Simulation summary

At the r2SCAN+U level, HfFeF₆ (Immm) shows an E_f of -3.5 eV per atom.
According to r2SCAN+rVV10, thallium calcium bromide (Pnma) has a calculated minimum vertical gap between the valence and conduction bands of 4.38 eV.
At the DFT (PBE) level, Mg₃Gd (Fm3̄m) shows a net magnetization of 0.0 μ_B/atom.
According to DFT (PBE), HfCoAs (Pnma) (no spin) has an E_f of -0.8 eV per atom.
At the r2SCAN+U+rVV10 level, Rb2AgFeCl6 (Fm-3m) shows a volume per atom of 26 Å³/atom.
At the r2SCAN+rVV10 level, CdNaCsTe₂ (I4̄m2) shows a calculated density of 4.88 g/cm3 and an atomization energy per atom of 2.65 eV per atom.
At the HSE06 hybrid DFT level, Mn₂NiLiF₇ (P1̄) shows a volume per atom of 12 Å³/atom.
At the r2SCAN meta-GGA level, Co₅P₃O₁₂ (C2) shows a largest atom-resolved magnetic moment of 2.53 μ_B, a Js of 0.00 T, a Fermi-level spin polarization magnitude of 0.0 % and an energy gain of the FM state over the most stable alternative spin configuration of -36 meV per magnetic atom.
According to r2SCAN+rVV10, CsMnSe2 (I-4m2) has an E_f of -1.0 eV per atom.
According to r2SCAN meta-GGA, VCrCsF₆ (Imma) has an E_f of -3.2 eV per atom.
According to r2SCAN meta-GGA, GaAgSiTe₄ (I4̄) has a net magnetization of 0.0 μ_B/atom.
At the r2SCAN meta-GGA level, MnGa4 (Im-3m) shows a calculated density of 6.42 g/cm3, a decomposition energy (negative if stable) of -36 meV atom⁻¹, an atomization energy per atom of 3.06 eV per atom and a DOS(EF) of 0.22 per eV per atom.
According to r2SCAN+U, Co₂Sr₂O₅ (Pbam) has a calculated energy band gap of 1.4 eV.
According to r2SCAN+U, PdNi₂K₃F₉ (P4/mmm) has a largest atom-resolved magnetic moment of 1.72 μ_B and a Js of 0.00 T.
At the r2SCAN meta-GGA level, PtU₃P₃ (R3m) shows a net magnetization of 1.1 μ_B/atom.
At the r2SCAN meta-GGA level, ReWB₄ (Pmma) shows a calculated density of 12.32 g/cm3, an atomization energy per atom of 7.12 eV per atom and a DOS(EF) of 0.25 per eV per atom.
At the r2SCAN+rVV10 level, Cu₂RbCsCl₆ (P2/c) shows a calculated density of 3.62 g/cm3, a decomposition energy (negative if stable) of 11 meV atom⁻¹ and an atomization energy per atom of 3.23 eV per atom.
According to r2SCAN+rVV10, FeMgP₈ (P1̄) has an E_f of -0.3 eV per atom.
At the r2SCAN meta-GGA level, CdBiF₆ (P4₂/m) shows a net magnetization of 0.0 μ_B/atom.
According to r2SCAN meta-GGA, Co₂BaP₄ (I4/mmm) has a calculated density of 5.22 g/cm3, a decomposition energy (negative if stable) of 69 meV atom⁻¹, an atomization energy per atom of 4.26 eV per atom and a DOS(EF) of 0.47 per eV per atom.
At the DFT (PBE) level, Cu₂Y (Imma) shows a bulk elastic modulus of 82 GPa.
According to r2SCAN+rVV10, vacancy-ordered double perovskite cesium chloroplatinate (Fm3̄m) has a volume per atom of 29 Å³/atom. As measured, it has a volume of 29.41 Å³/atom (diffraction).
At the DFT (PBE) level, lithium hexafluorotitanate (P4₂/mnm) shows a calculated density of 2.89 g/cm3, a decomposition energy (negative if stable) of -68 meV atom⁻¹ and an atomization energy per atom of 4.97 eV per atom.
At the r2SCAN meta-GGA level, BaPr2MnS5 (I4/mcm) shows a calculated density of 4.81 g/cm3 and a decomposition energy (negative if stable) of -2 meV atom⁻¹.